Crystal  Space group  System  Method  Magnetization M [μ_B/atom]  experimental value
tetragonal Rh4Cr  I4/m, no. 87  -0.5% uniaxial strain along [100]  r2SCAN+rVV10  0.34  -
tetragonal iron platinum  P4/nmm, no. 129  -  LDA  1.42  FePt (P4/mmm): saturation moment per atom 1.7 μB (magnetization)
trigonal MnBaKCsBr6  P3m1, no. 156  -  LDA  0.50  -
tetragonal VBaO2H  P4/mmm, no. 123  -  r2SCAN+SOC  0.40  -